Computed values

crystal	space group	system	theory	remark	result	expt.
orthorhombic lanthanum scandate	Pnma	structure from r2SCAN relaxation	B3LYP	-	calculated E$_{g}$ (direct) 6.12 eV	band gap = 6.0 eV (onset of optical conductivity)
hexagonal rhenium diboride	-	-	r2SCAN	-	formation energy from the elements -0.46 eV per atom	-
ThOTe (thorium oxytelluride)	P4/nmm	-	HSEsol	-	calculated E$_{gap}$ 0.64 eV	optical gap = 1.45 eV (at an unstated temperature, by optical absorption, on a single crystal)
CdSb (cadmium antimonide)	Pbca	-	rVV10	-	volume per atom 30.8 Å^3/atom	volume = 28.46 Å³/atom (diffraction)
dimorphite (As4S3)	Pnma	-	BEEF-vdW	-	compression modulus 4 GPa	bulk modulus = 17 GPa (dimorphite, isothermal, static compression)
pyrite-type osmium disulfide	-	structure from r2SCAN relaxation	HSE06	-	calculated E$_{gap}$ 0.78 eV	optical gap = 2.0 eV (298 K)
LiIO$_{3}$ (lithium iodate)	P6$_{3}$	-	revPBE	-	high-frequency dielectric constant 3.18	electronic permittivity = 3.61 (in the basal plane, measured optical dielectric tensor)
cobalt triphosphide skutterudite	-	-	MACE-MPA-0 (a learned potential that was trained on PBE), at its own relaxed structure and not DFT's	-	formation energy from the elements -0.49 eV per atom	formation enthalpy = -65 kcal/mol, or -0.705 eV/atom (298 K)
PtHg$_{2}$	P4/mmm	-	BEEF-vdW	-	formation energy from the elements 0.11 eV per atom	formation enthalpy = -5.5 kcal/mol, or -0.0795 eV/atom
rhombohedral antimony telluride	R-3m	-	optB86b-vdW	without LO-TO splitting	highest phonon wavenumber at q = 0 (without LO–TO splitting) 163 1/cm	highest zone-centre phonon = 165.3 cm⁻¹ (rhombohedral layered tetradymite type, single crystal, 300 K, Raman spectroscopy)
MgBr$_{2}$ (magnesium bromide)	P-3m1	-	r²SCAN-L	-	volume per atom 27.4 Å^3/atom	-
Sr$_{2}$Bi$_{2}$O$_{5}$	Pnma	structure from r2SCAN relaxation	DD-r²SCANH with spin-orbit coupling	-	calculated E$_{g}$ (direct) 4.11 eV	-
B$_{6}$P (boron subphosphide)	R-3m	-	HSE06	-	calculated E$_{g}$ (direct) 3.50 eV	-
RbPb$_{2}$Cl$_{5}$	P2$_{1}$/c	-	r2SCAN	-	volume per atom 28.7 Å^3/atom	-
FeO (iron(II) oxide)	Fm-3m	-	optB86b-vdW	in its own antiferromagnetic order	magnetic moment per atom 0.00 μB/atom	-
Cs$_{2}$KMnF$_{6}$	Fm-3m	-	LDA	-	formation energy from the elements -2.88 eV per atom	-